Computed values

[DFT-LDA] h-boron nitride, under biaxial strain of +2% in the (0001) plane, other dimensions fixed: energy relative to the unstrained cell = 23.31 meV/atom, mean in-plane stress, positive in tension = 20.86 GPa
[vdW-DF2] TiTaW2Mo4 (space group P4/mmm, tetragonal), +1.5% isotropic strain within the (001) plane: theoretical band gap = 0.00 eV
[SevenNet-l3i5 (machine-learned potential)] La2CF (space group R-3m): volume = 20.3 Å³/atom
[GFN1-xTB (tight binding)] ordered MoS0.5Se1.5 (space group P3m1, trigonal), under biaxial strain of +1.5% in the (0001) plane, other dimensions fixed (remark: doubtful: it relaxed to a cell whose proportions differ from the given one's by over 8%): energy relative to the unstrained cell = 4.223 meV/atom, mean in-plane stress, positive in tension = 2.281 GPa
[DFT (PBE)] RuNiSi2 (space group P21), +1.6% biaxial strain in the (100) plane: energy relative to the unstrained cell = 6.420 meV/atom, mean in-plane stress, positive in tension = 5.109 GPa
[DFT (PBEsol)] PbZnSe2 (space group R-3m): energy of formation = -0.44 eV/atom
[r2SCAN+rVV10] hafnium(IV) silicate (space group P-6m2, hexagonal), -1.5% isotropic strain within the (0001) plane: volume = 22.5 Å³/atom; vs measured: unstrained HfSiO4 (I41/amd): volume = 10.73 Å³/atom (diffraction)
[rev-vdW-DF2] orthorhombic diantimony triselenide, -1.5% isotropic strain within the (100) plane: energy relative to the unstrained cell = 3.011 meV/atom, mean in-plane stress, positive in tension = -1.152 GPa
[PET-OMAD-S (machine-learned potential)] SnGe3Se4 (space group C2/m): bulk modulus = 53 GPa
[DFT (PBE)] Zn2Cd2SeTe3 (space group C2, monoclinic): hole mass (harmonic mean over directions) = 0.179 m_e
[DFT (PBE)] Mn3Fe2O5 (space group R-3m, rhombohedral): density = 5.636 g/cm³, mean distance to the nearest neighbour = 2.181 Å, lattice constant a = 3.096 Å, lattice constant c = 37.97 Å, mean distance from the Fe site to its 6 nearest neighbours = 2.177 Å
[rev-vdW-DF2] ZnSnPAs (space group Pmm2, orthorhombic), uniaxial strain ∥ [010]: -1%: energy relative to the unstrained cell = 1.262 meV/atom, uniaxial stress, positive in tension = -1.004 GPa
[MACE-MPA-0 (machine-learned potential)] ordered In0.5Ga0.5N (space group R-3m, rhombohedral), at a pressure of 16 GPa (remark: without LO-TO splitting): top optical phonon = 608 cm-1
[DFT (PBE)] YGaN2 (space group P-4m2): volume = 15.0 Å³/atom
[PBE+D3] ordered InP0.5As0.5 (space group P-4m2, tetragonal): energy of formation = -0.25 eV/atom
[vdW-DF-C09] ordered Sn0.5Si0.5O2 (space group Pmn2_1, orthorhombic), under biaxial strain of +1% in the (001) plane, other dimensions fixed: mean electron mass = 0.27 m_e
[r2SCAN meta-GGA] Ba2GeVS6 (space group P-3m1): largest spin moment on one atom = 1.094 μB
[MACE-MPA-0 (machine-learned potential)] HfSi2N4 (space group Pm, monoclinic): energy of formation = -1.11 eV/atom
[r2SCAN meta-GGA] WTiO4 (space group Cmmm), at 2 GPa: density of states within about 0.2 eV of the Fermi level = 0.583 states/eV per atom
[GW (G0W0 from PBE)] ruthenium(IV) sulfide (space group Pnnm, orthorhombic): theoretical band gap = 0.89 eV; vs measured: RuS2 (Pa-3): band gap = 1.3 eV (single crystal, optical)
[DFT (PBE)] SrBiFeMnO6 (space group R3, rhombohedral), uniaxial strain ∥ [0001]: -3%: net moment = 0.80 μB/atom
[r2SCAN meta-GGA] TaNb2Ru9 (space group Cmmm), +1.6% biaxial strain in the (100) plane, other dimensions held: density of states within about 0.4 eV of the Fermi level = 1.132 states/eV per atom, energy relative to the unstrained cell = 14.72 meV/atom, mean in-plane stress, positive in tension = 10.15 GPa
[PET-OMat-S (machine-learned potential)] Nb2W2CN (space group P4mm, tetragonal): energy of formation = -0.48 eV/atom
[PBE+D3(BJ)] MoAsBr (space group R3m), at 2 GPa: volume = 19.1 Å³/atom